DFT results

Q: What does HSE06 hybrid DFT give for cubic perovskite cesium manganese trifluoride (remark: not the ground state)?
A: The magnetization M is 1.00 Bohr magnetons per atom.

Q: What does PBE+D3(BJ) give for SiO2 in Pna21?
A: The electron effective mass m* is 0.53 m₀.
Experiment gives SiO2 (amorphous) an electron mass of 0.5 m_e (film, tunnelling effective mass, thermally grown thin oxide, Fowler-Nordheim tunnelling).

Task: estimate the r2SCAN meta-GGA result for WMo2ReS8 in P3m1.
Answer: magnetization M 0.08 Bohr magnetons per atom

Task: estimate the vdW-DF-C09 result for wurtzite aluminum nitride.
Answer: volume per atom 10.6 Å³ per atom
In experiments on AlN (P63mc), the volume is 10.43 Å³/atom (diffraction).

Q: What does BLYP give for L12 Pt3Ga in Pm-3m?
A: The volume per atom is 16.4 Å³ per atom.
In experiments on Pt3Ga (P4/mbm), the volume is 14.76 Å³/atom (diffraction).

Task: estimate the DFT (PBEsol) result for In3NSb2 in P3m1.
Answer: formation energy from the elements 0.26 eV per atom

Task: estimate the PET-OMAD-S (machine-learned potential) result for ordered Si0.5Ge0.25Sn0.25 in P3m1 (under uniaxial strain of -2.25% in the [1-100] direction).
Answer: strain energy 3.253 meV/atom and uniaxial stress (tension positive) -1.952 GPa

Q: What does r2SCAN+rVV10 give for ordered HfS1.75Se0.25 in P3m1 (ε_biax = -0.75% in the (0001) plane)?
A: The volume per atom is 22.4 Å³ per atom.

Task: estimate the PBE+D3(BJ) result for TiSnSe4 in P3m1.
Answer: formation energy from the elements -0.69 eV per atom

Q: What does DFT (PBE) give for Ni5Pd3 in I4/mmm?
A: The volume per atom is 12.7 Å³ per atom.

Task: estimate the DFT (PBEsol) result for CaZrNi4Ge4 in C2/m (+1% biaxial strain in the (100) plane).
Answer: volume per atom 15.3 Å³ per atom

Q: What does DFT (PBEsol) give for InAlPSb in P-4m2 (under uniaxial strain of -1% in the [100] direction) (remark: without LO-TO splitting)?
A: The maximum zone-center phonon frequency (no LO-TO splitting) is 374 1/cm.